Formula  Symmetry  System  measured  Functional  Remark  Result
ZnGeN2(11-20) slab  R3m  4.8 Å film  -  GGA-PBE  -  ionization potential 5.59 eV
Ga8Te2Se3S3  P3m1  -  -  PET-OMat-S+D3(BJ) (machine-learned potential)  -  volume 24.6 Å³ per atom
HfZrGe2O8  P2  -  -  GGA-PBE  doubtful  hole mass (harmonic mean over directions) 3.288 m_e
Ti2CN  R-3m  (10-10) surface, 4.4 Å film  -  r2SCAN+rVV10  -  density of states within about 0.2 eV of the Fermi level 0.716 states/eV per atom
Ti2IrNiSi2  Pmn21  -  -  MACE-MPA-0 (machine-learned potential)  -  shear modulus (Hill average) 81.41 GPa; Young's modulus (Hill average) 212.1 GPa; Poisson's ratio (Hill average) 0.303; longitudinal speed of sound in a polycrystal 6.022 km/s; transverse speed of sound in a polycrystal 3.204 km/s; elastic Debye temperature 441.6 K
ordered GaTe0.5S0.5  -  free-standing 2D crystal  -  PW91  -  energy of mixing from GaS and GaTe as such sheets 28.99 meV/atom
ordered Sn0.125Si0.875  R3m  substitutional In impurity at the Sn site, 1 in 4  -  LDA  doubtful: the moment doesn't fit the electron count, so bands are partly filled on this k-mesh  net spin moment of the cell 0.541 μB; largest spin moment on one atom 0.097 μB
GeTe  -  (11-20) film, about 13 Å thick, with Pb for the outermost Ge  -  GGA-PBE  -  electron affinity 3.65 eV
Sr8H8Br7Cl  C2/m  middle pair  -  r²SCAN  -  interaction energy of the pair (negative for attraction) -0.008 eV
CdInAlO4  Cm  neutral vacancy on the In sublattice, under -1.6% of biaxial strain in the (11-20) plane (on the ordered crystal's own axes), 28-atom cell  -  GGA-PBEsol  -  mean outward shift of the defect site's first shell of neighbours 0.176 Å; largest shift of a host atom 0.274 Å
Cs4SnPb3I12  Im-3m  -  -  GGA-PBEsol  -  mean electron effective mass 0.13 electron masses
ZrO2(100) slab  Pca21  10.5 Å film  -  PW91  -  ionization potential 7.21 eV
GeSi11  Cm  neutral vacancy on the Si sublattice (site 11 of 11), 36-atom cell  -  optB88-vdW  doubtful  net spin moment of the cell 0.499 μB; largest spin moment on one atom 0.106 μB
CdI2-type HfS2  -  free-standing 2D crystal, 3 layers  -  vdW-DF2  -  ionization potential 6.76 eV
CoSbS  P213  substitutional Ni impurity at the Co site, 25% Ni  CoSbS (Pbca): band gap = 0.69 eV (undoped, from high-temperature resistivity, Arrhenius fit of resistivity)  TPSS  -  calculated widest gap near the Fermi level 0.433 eV; calculated gap between filled and empty levels 0.000 eV
CrTaTe4  Pmn21  -  -  r2SCAN+rVV10  -  net magnetic moment 0.49 μB per atom
AuSn2  Fm-3m  (111) surface, 3.9 Å film  -  LDA  -  density of states within about 0.2 eV of the Fermi level 0.573 states/eV per atom
CdZnTe2  R3m  Al substituting for Cd, 14.3% Al  -  GGA-PBE  -  calculated widest gap near the Fermi level 0.852 eV; calculated gap between filled and empty levels 0.000 eV
zinc-blende InAs  -  -  bulk modulus = 58 GPa (cubic)  r²SCAN  -  bulk modulus 56 GPa
CdZn2SSe2  P3m1  -  -  HSE06  -  calculated smallest direct gap 2.350 eV
B1 PbS  -  -  band gap = 0.41 eV (cubic, 298 K)  HSEsol  -  calculated band gap 0.65 eV
Ge2N2O  Imm2  -  Ge2N2O (Cmc21): volume = 13.68 Å³/atom (diffraction)  PET-MAD-S 1.6 (machine-learned potential)  -  volume 13.8 Å³ per atom
SnGe3  P63mc  neutral Sn vacancy, 32-atom cell  -  revPBE  -  density of states within about 0.4 eV of the Fermi level 0.220 states/eV per atom
ordered Ga0.6Al0.4P  Cm  neutral vacancy on the Ga sublattice (site 1 of 3), 30-atom cell, from the pure elements  -  GGA-PBEsol  doubtful: it includes the strain energy of another functional's geometry  formation energy 4.42 eV
ordered Hf0.5Ti0.5O2(010) slab  Pc  4.9 Å film  -  GGA-PBEsol  -  surface energy 0.84 J/m²
GeSi2(11-20) slab  P3m1  7.9 Å film, hydrogen-capped  -  r²SCAN  -  electron affinity 3.34 eV
RhCo(11-20) slab  P-6m2  9.2 Å film  -  GGA-PBE  doubtful: it includes the strain energy of another functional's geometry  surface energy 2.55 J/m²
BiSbS3  -  free-standing 2D crystal  -  AM05  -  ionization potential 5.90 eV
I-Cu2WS4  I-42m  sheet, 4 layers  -  r2SCAN+D3(BJ)  -  electron affinity 4.18 eV
hexagonal diamond Sn(0001) slab  P63/mmc  7.7 Å film, hydrogen-capped  -  RPBE  -  electron affinity 4.32 eV
MgAl2H8  P-3m1  free-standing 2D crystal, 2 layers  -  HSE06  -  ionization potential 8.63 eV
PdNb2S6  C2/m  free-standing 2D crystal, 1 layer  -  r2SCAN+D3(BJ)  -  cleavage energy 0.44 J/m²